compound, symmetry, system, experiment, theory, result
TaRb₃O₈, "I4̄2m, no. 121", [100] axis strained uniaxially by -1.2%, unstrained TaRb3O8 (I-42m): c = 8.063 Å (powder X-ray diffraction), LDA, cell parameter along the c axis 7.664 Å; mass density 5.154 g/cm^3; average nearest-neighbor distance ⟨d_NN⟩ 1.831 Å; smallest first-neighbour distance of rubidium 2.697 Å; maximum first-shell Rb–neighbour separation r_max 3.237 Å; avg. transverse strain ε_T 0.325 %
Ni₇Pt₂Fe₂Mn, "Pmmm, no. 47", [001] axis strained uniaxially by +2%, -, revPBE, "near-Fermi-level density of states (DOS, window half-width ≈ 0.4 eV) 0.826 states/eV per atom; spin polarization P close to the Fermi level -38.11 %; maximum atom-resolved spin moment 3.499 Bohr magnetons"
HfSiN2O, Cc, -, -, PBE, calculated minimum vertical band gap 3.835 eV
Ba2PdHgO4, P4/mmm, -, -, PBEsol, calculated bandgap 0.0 eV
MgB₂C₂, "P3̄m1, no. 164", -, -, GW (G₀W₀@PBEsol), calculated minimum vertical band gap 3.743 eV
Zn₅Cu₄Ni, "P4/mmm, no. 123", biaxially strained by -1.6% in the (001) plane, -, PET-OMat-S (machine-learned potential), mean atomic volume 13 Å³ per atom
Ni₂Ru₂GeSi₃, "Pm, no. 6", -, -, PBE, "near-Fermi-level density of states (DOS, window half-width ≈ 0.2 eV) 0.348 states/eV per atom"
Li3VO4, Pnma, -, -, r²SCAN, cell length a 10.81 Å; lattice parameter b 6.300 Å; cell parameter along the c axis 5.045 Å; mass density 2.625 g/cm^3; average nearest-neighbor distance ⟨d_NN⟩ 1.799 Å; smallest first-neighbour distance of oxygen 1.713 Å